Calculated properties

Task: estimate the HSEsol result for BFeO4Pb (Pnma, #62).
Answer: volume 12.4 Å³ per atom
Experimentally, it has a volume of 12.39 Å³/atom (293 K, diffraction).

Task: estimate the r2SCAN+D4, with PBEsol+U's ε∞ result for alpha′-NaO5V2.
Answer: static permittivity 13.3
Measurements on NaO5V2 (Pmmn) find a static permittivity of 7.7 (single crystal, along c, 300 K, oscillator fit to infrared reflectivity).

Q: What does DFT (r2SCAN) give for GaF3 (R-3c)?
A: The lattice constant a is 4.937 Å and the lattice constant c is 13.103 Å.
In the lab, it shows a = 5, c = 12.97 Å (VF3 type).

Task: estimate the RPBE result for BiO12Pb3V3 (Cc, #9).
Answer: theoretical band gap 2.71 eV

Task: estimate the HSEsol result for kyawthuite (BiSbO4) (C2/c) (remark: without LO-TO splitting).
Answer: top optical phonon 813 cm⁻¹
In experiments on it, the highest zone-centre phonon is 783 cm⁻¹ (powder, Raman).

Q: What does G0W0 from r2SCAN, plus r2SCAN's shift by spin-orbit coupling give for Rb5Li6B11O22 (C2) (on the r2SCAN structure)?
A: The theoretical least direct gap is 7.93 eV.

Task: estimate the HSEsol result for monoclinic KLuW.
Answer: Debye temperature 281 K
In experiments on KLuW2O8 (C2/c), the Debye temperature is 303 K (calorimetric, T^3 term of the low-temperature heat capacity).

Q: What does B3LYP give for CoSc2 (I4/mcm, #140) (remark: in its own antiferromagnetic order)?
A: The net moment is 0.00 μB per atom.

Task: estimate the r2SCAN+rVV10 result for Er3Al5O12 (ErAG) (Ia-3d, #230) (remark: 4f levels left out).
Answer: theoretical band gap 5.29 eV

Q: What does BEEF-vdW give for cubic scandium(III) oxide (Ia-3, #206)?
A: The volume is 12.2 Å³ per atom.
As measured, Sc2O3 (Ia-3) has a volume of 11.92 Å³/atom (diffraction).

Q: What does SCAN give for 1T-zirconium diselenide (P-3m1, #164)?
A: The energy of formation is -1.53 eV per atom.

Q: What does r2SCANh give for NaClO3 (sodium chlorate) (P2_13, #198)?
A: The theoretical band gap is 7.29 eV.

Q: What does revPBE give for FeOCl (ferric oxychloride) (Pmmn, #59) (remark: it relaxed far from the starting structure; in its own antiferromagnetic order)?
A: The net moment is 0.00 μB per atom.

Q: What does DFT (PBE) give for B2 HfRu?
A: The lattice constant a is 3.248 Å.
Measurements on it find a = 3.225 Å (diffraction).

Q: What does RPBE give for diamond (carbon) (remark: without LO-TO splitting)?
A: The top optical phonon is 1278 cm⁻¹.
Measurements on it find a highest zone-centre phonon of 1332 cm⁻¹ (diamond, single crystal, Raman).

Task: estimate the vdW-DF3-opt2 result for Cs2F6KMn (Fm-3m, #225).
Answer: energy of formation -2.88 eV per atom